r²SCAN gives KLiZnS2 (space group P3m1) a net magnetization of 0.00 Bohr magnetons per atom.
r²SCAN predicts that BaNd3ON3 (space group P4/mmm) has a density ρ of 7.16 g/cc and a ΔE vs. competing phases of 84 meV atom⁻¹.
HSE06 gives NaAcS2 (space group R-3m) a net magnetization of 0.00 Bohr magnetons per atom.
r2SCAN, of the electrons alone gives TlNbOCl4 (space group C2) a birefringence of 0.267 and a refraction index of 2.067.
r²SCAN predicts that YCdIn2 (space group P4/mmm) has an E_form of -0.50 eV/atom.
DD-r2SCANH with spin-orbit coupling predicts that CaAl2Te4 (space group I-4) has a calculated band gap Eg of 3.19 eV.
r2SCAN, at 300 K with vibrations gives TmIr₃B₂ (space group No. 191) a r2SCAN volume at 300 K including vibrational effects of 13.33 Å^3/atom.
r2SCAN+rVV10 gives RaTeI (space group No. 14) a calculated band gap Eg of 1.08 eV.
Experimentally, Ba2MnS3 (Pnma) has a volume of 27.66 Å³/atom (293 K, diffraction). r2SCAN+rVV10 predicts that Ba2MnS3 (space group Pnma) has a volume of 26.9 Å^3/atom.
In experiments on LaAs (Fm-3m), the bulk modulus is 92 GPa. PBEsol, Reuss's bound at 300 K gives rock-salt LaAs (space group Fm-3m) a Reuss-averaged bulk modulus at 300 K (PBEsol) of 69 GPa.
r²SCAN gives Sr₆PdPt (space group No. 148) a density ρ of 3.98 g/cc, a ΔE vs. competing phases of 9 meV atom⁻¹, a cohesive energy (E_coh) of 3.03 eV/atom and a density of states at the Fermi energy of 0.67 per eV per atom.
r²SCAN predicts that NaScZr₂N₄ (space group No. 166) (remark: without LO-TO splitting) has a highest phonon wavenumber at q = 0 (without LO–TO splitting) of 640 cm⁻¹.
PBEsol gives LaPtAu (space group No. 62) a volume of 21.8 Å^3/atom.
r2SCAN+rVV10 predicts that InSnF₅ (space group No. 75) has a frequency of the highest optical mode at q = 0 neglecting LO–TO splitting of 539 cm⁻¹, a dominant Raman peak position (120–400 cm⁻¹ window) of 131 cm⁻¹, a differential Raman cross-section per unit volume of the most intense peak between 120 and 400 cm⁻¹ of 14.1 10⁻⁹ per cm and steradian, a total Raman dS/dΩ (non-LO modes, 120–400 cm⁻¹) of 27.9 10⁻⁹ per cm and steradian and a fraction of the full spectrum's integrated Raman intensity due to the strongest line from 120 to 400 cm⁻¹ of 17 %.
Experimentally, BaHg (Pm-3m) has a superconducting temperature of 2.32 K (CsCl type). anisotropic Eliashberg theory in PBEsol gives BaHg (space group No. 221) an anisotropic Eliashberg Tc of 0.3 K.
r²SCAN gives NaSiB₃ (space group No. 166) a net magnetization of 0.00 Bohr magnetons per atom.
PBE gives YPt₂Ga₂ (space group No. 139) a net magnetization of 0.00 Bohr magnetons per atom.
r²SCAN gives RbGaSi₂O₆ (space group No. 20) a ΔE vs. competing phases of 15 meV atom⁻¹.
r2SCAN+rVV10 gives BaThTe₄ (space group No. 4) a volume of 33.6 Å^3/atom.
r²SCAN gives SrTl₄ (space group No. 87) a net magnetization of 0.00 Bohr magnetons per atom.
HSE06 predicts that LiTaO2 (space group R3m) has a calculated band gap Eg of 2.70 eV.
HSE06 gives SrIF (space group No. 129) a calculated band gap Eg of 5.47 eV.
As measured, SnS (herzenbergite, Pnma) has a formation enthalpy of -0.52 eV/atom. HSE06 predicts that NaCl-type SnS has an E_form of -0.34 eV/atom.
r2SCAN with spin-orbit coupling gives TlCuTe (space group No. 62) (temperature: 300, doping: 20) an electron conductivity effective mass m*c (n = 10²⁰ cm⁻³, T = 300 K) of 0.23 mₑ, a power factor S²σ at optimal electron doping at 300 K for a relaxation time of 10 fs of 3.1 μW/(cm K²), a maximum n-type power factor along the best axis at 300 K (τ = 10 fs) of 4.2 μW/(cm K²), a p-type conductivity mass at 300 K and a doping level of 10²⁰ cm⁻³ of 0.58 mₑ, a p-type power factor maximised over carrier concentration at 300 K for a 10 fs scattering time of 5.7 μW/(cm K²) and a p-type PF_max (best axis, 300 K, τ = 10 fs) of 8.8 μW/(cm K²).